DFT results

[PBEsol] CsAu3S2 (space group P-3m1): average volume per atom = 28.6 Å^3/atom [experiment: volume 28.11 Å³/atom (diffraction)]
[AM05] CuAu-ordered InGaP2 (space group P-4m2): average volume per atom = 22.7 Å^3/atom
[PBEsol] Ti3NbN4 (space group No. 221): average volume per atom = 9.6 Å^3/atom
[PBEsol] cubic BAs (space group F-43m), at 16 GPa: average volume per atom = 12.3 Å^3/atom [experiment: BAs (F-43m) at ambient pressure: volume 13.63 Å³/atom (diffraction)]
[PBEsol] O3-NaScO2 (space group R-3m), at 8 GPa: average volume per atom = 10.8 Å^3/atom [experiment: NaScO2 (R-3m) at ambient pressure: volume 11.77 Å³/atom (diffraction)]
[LDA] TiSiC2 (space group No. 115): average volume per atom = 11.3 Å^3/atom
[PBEsol] zincblende ZnSe (space group No. 216), (001) plane strained biaxially by +1.5%: average volume per atom = 22.7 Å^3/atom [experiment: unstrained ZnSe (F-43m): volume 22.55 Å³/atom (diffraction)]
[PBEsol] rock-salt AgBr (space group Fm-3m), at 2 GPa: average volume per atom = 22.1 Å^3/atom [experiment: AgBr (Fm-3m) at ambient pressure: volume 24.04 Å³/atom (diffraction)]
[LDA] LaZn (space group No. 221): average volume per atom = 24.2 Å^3/atom [experiment: volume 26.37 Å³/atom (diffraction)]
[LDA] CdGeN2 (space group No. 166): average volume per atom = 10.7 Å^3/atom
[PET-MAD-S 1.6 (machine-learned potential)] WMoGeSi (space group No. 156): average volume per atom = 15.4 Å^3/atom
[r2SCAN] α-Ti (space group P63/mmc), -1.2% biaxial strain in the (0001) plane: average volume per atom = 17.1 Å^3/atom [experiment: unstrained Ti (P63/mmc): volume 17.64 Å³/atom (diffraction)]
[LDA] BaHg (space group No. 221): average volume per atom = 32.6 Å^3/atom
[PBEsol] rocksalt ZrC, at 8 GPa: average volume per atom = 12.3 Å^3/atom [experiment: ZrC (Fm-3m) at ambient pressure: volume 12.98 Å³/atom (298 K, diffraction)]
[LDA] PbAlGeH (space group No. 156): average volume per atom = 18.0 Å^3/atom
[PET-MAD-S 1.6 (machine-learned potential)] LaCu2Si2 (space group No. 139): average volume per atom = 16.9 Å^3/atom